Calculated properties

Within HSE03, a nanosheet of SiSSe [No. 156] (2-layer slab) is found to have a computed direct band gap of 1.819 eV.
The (1 0 0) facet of B31 RhGe (d_slab = 8.5 Å) was studied in optB88-vdW, where its computed energy gap equals 0.00 eV. Experiment gives bulk RhGe (Pnma) a band gap of 0 eV (a metal, no gap).
The (100) surface of VNbSe4 [Cmmm] (8.7 Å film) was studied in LDA, where its electronic DOS in a window of about ±0.2 eV centered on the Fermi energy equals 0.598 states/eV per atom, its spin polarisation in the vicinity of the Fermi level equals 12.24 % and its maximum local spin moment equals 1.090 μ_B.
A neutral Sn-on-Si antisite (4-fold site) in SnSi3O8 [Immm] (36-atom cell, from the pure elements) was studied in MACE-MPA-0 (machine-learned potential), where its energy of formation equals 3.70 eV.
A (110)-oriented slab of intermetallic MgAg2La (slab thickness of about 10 Å, surface indexed in the ordered cell) was studied in PBE, where its electronic DOS in a window of about ±0.2 eV centered on the Fermi energy equals 0.797 states/eV per atom.
Within EAM (force field), the (1 0 0) facet of intermetallic NiCu4 [No. 12] (d_slab = 3.6 Å) is found to have a specific surface energy of 2.42 J m-2.
Within PW91, a (100) film of WMoSi4 (about 8 Å thick ({001} on the underlying tetragonal axes), with As for the outermost Si) is found to have a vacuum work function of 4.67 eV.
Within LDA, perovskite-type Rh3ScB is found to have an electronic DOS in a window of about ±0.4 eV centered on the Fermi energy of 0.521 states/eV per atom.
Al was studied in PBEsol, where its electronic DOS in a window of about ±0.4 eV centered on the Fermi energy equals 0.388 states/eV per atom.
Within PBE, the (1 0 0) facet of intermetallic Ag2NiSn [No. 129] (d_slab = 6.2 Å) is found to have a vacuum work function of 4.45 eV.
TaVN2 [P-6m2] was studied in r2SCAN (remark: doubtful), where its electronic DOS in a window of about ±0.2 eV centered on the Fermi energy equals 0.061 states/eV per atom.
Within PBEsol, In3Sb2As [Cmc21] is found to have a theoretical density of 5.666 g/cm^3, a mean NN distance of 2.701 Å, a lattice parameter along the a axis of 13.49 Å, a unit cell dimension b of 7.785 Å, a c lattice constant of 7.397 Å and an avg. distance from Sb to its 4 NNs of 2.821 Å.
Within rVV10, GeGaSbTe4 [No. 160] (remark: doubtful) is found to have an electronic DOS in a window of about ±0.2 eV centered on the Fermi energy of 0.663 states/eV per atom.
zinc tin oxide (ZnSnO3) [No. 12] was studied in LDA, where its minimum interatomic distance equals 1.895 Å.
Within PBE, the point defect P_i^{0} in indium phosphide (InP) [No. 119] (biaxially strained by -1.5% in the (001) plane, cell of 32 atoms) is found to have a maximum host-atom displacement of 0.920 Å.
The (010) surface of Ta2O5 [Cmmm] (19.5 Å film) was studied in PBE, where its valence band maximum below the vacuum level equals 5.55 eV.